DFT results

We ran PET-OMat-S (machine-learned potential) on PtCo₂Si₆ (Immm, No. 71) and found that its compression modulus is 167 GPa.
Experimentally, Mo (Im-3m) has a bulk modulus of 266 GPa (isothermal, piston-cylinder compression). When Mo (Im-3m) is calculated with DFT-PBEsol, the compression modulus is 281 GPa.
We ran MACE-MPA-0 (machine-learned potential) on ordered Sn₀.₄Si₀.₁Ge₀.₅ (Imm2, No. 44) and found that its compression modulus is 53 GPa.
Experimentally, BN (F-43m) has a bulk modulus of 400 GPa (zinc blende, 300 K, adiabatic, derived from elastic constants). When zinc-blende boron nitride is calculated with PBEsol+D3(BJ), the compression modulus is 392 GPa.
We ran EAM (force field) on Pt7Au (Fm-3m) and found that its compression modulus is 267 GPa.
When PbHfSi₃O₉ (P6̄c2, No. 188) is calculated with MACE-MPA-0 (machine-learned potential), the compression modulus is 99 GPa.
We ran SevenNet-0 (machine-learned potential) on IrAg₃N (Pm3̄m, No. 221) and found that its compression modulus is 135 GPa.
We ran DFT-PBEsol on RhIrO₄ (Cmmm, No. 65) and found that its compression modulus is 280 GPa.
When FePdNi2 (Pmm2) is calculated with EAM (force field), the compression modulus is 148 GPa.
In experiments on C (diamond), the bulk modulus is 443 GPa (isothermal). We ran GFN1-xTB (tight binding) on bct carbon (I4/mmm, No. 139) and found that its compression modulus is 493 GPa.
Experimentally, Fe (Fm-3m) has a bulk modulus of 127 GPa (fcc, zero-pressure value from linear pressure fit, synchrotron X-ray diffraction). We ran SevenNet-l3i5 (machine-learned potential) on fcc iron (remark: doubtful: the cell is unstable against strain in DFT) and found that its compression modulus is 122 GPa.
When ordered GaP₀.₅As₀.₅ (P3m1, No. 156) is calculated with PBEsol+D3(BJ), the compression modulus is 79 GPa.
We ran PET-OMat-S (machine-learned potential) on TaSi₂C₃ (I4̄m2, No. 119) and found that its compression modulus is 196 GPa.
When AuBiSe₄ (P2/m, No. 10) is calculated with SevenNet-l3i5 (machine-learned potential), the compression modulus is 16 GPa.
When AgCo₃ (Pm3̄m, No. 221) is calculated with DFT-PBE, the compression modulus is 164 GPa.
In experiments on WO3 (P21/c), the bulk modulus is 27 GPa. We ran DFT-PBEsol on WO3 (Pm-3m) and found that its compression modulus is 247 GPa.
We ran EAM (force field) on Pd₃Pt₅ (I4/mmm, No. 139) and found that its compression modulus is 278 GPa.
We ran PET-OMAD-S (machine-learned potential) on chalcopyrite zinc germanium arsenide and found that its compression modulus is 65 GPa.
We ran PET-OMAD-S (machine-learned potential) on Hg3SeTe2 (P3m1) (on the lattice of Cd3SeTe2) and found that its compression modulus is 46 GPa.
In experiments on Ni (Fm-3m), the bulk modulus is 180 GPa (fcc, approximate value). We ran DFT-r2SCAN on fcc nickel and found that its compression modulus is 227 GPa.
When TiMo (Cmmm, No. 65) is calculated with DFT-PBEsol, the compression modulus is 190 GPa.
In experiments on CaCuO2 (P4/mmm), the bulk modulus is 96 GPa. We ran PET-OMat-S (machine-learned potential) on CaCuO₂ (P4/mmm, No. 123) and found that its compression modulus is 125 GPa.
When RuCoNiGe₆ (P3m1, No. 156) is calculated with MACE-MPA-0 (machine-learned potential), the compression modulus is 121 GPa.
We ran MACE-MPA-0 (machine-learned potential) on WTi₃Si₂Ge₂ (Pm, No. 6) (remark: doubtful: it relaxed to a cell whose proportions differ from the given one's by over 8%) and found that its compression modulus is 131 GPa.